Simulation summary

[DFT-r2SCAN] Zr2Ta5C7 (zirconium tantalum carbide) in C2/m, neutral carbon vacancy (V_C) (site 2 of 4), 28-atom cell, chemical potentials of the pure elements: energy of formation = 0.80 eV
[TPSS] BeO in P42/mnm, N substituting for O, 12.5% N: total spin magnetic moment of the cell = 1 μB, largest on-site spin moment = 0.473 μB
[DFT-PBE] titanium monosilicide, (001) thin film, approximately 10 Å thick: density of states within about 0.2 eV of the Fermi energy = 0.821 states/eV per atom
[PBE+D3] cubic zinc telluride: volume per atom = 29.3 Å³/atom; vs experimental value: volume 28.22 Å³/atom (diffraction)
[PBE+D3(BJ)] BiSbTe3 in C2/m, free-standing 2D crystal, 2L: electron affinity χ = 4.35 eV
[DFT-PBE] As2Se3, sheet: electron affinity χ = 4.52 eV
[DFT-PBEsol] Ag-Pt-Au compound AgPt3Au2 in C2, (100) facet, 9.3 Å thick film: surface energy σ = 1.35 J/m2
[PBE+D3(BJ)] HfSSe in Cm, N substituting for S (site 1 of 3), 16.7% N: a-axis lattice constant = 13.15 angstrom, unit cell dimension b = 3.618 angstrom, unit cell dimension c = 8.777 angstrom, average bond length at the dopant site (3 nearest neighbors) = 2.045 angstrom, volumetric strain based on volume per atom = -2.901 %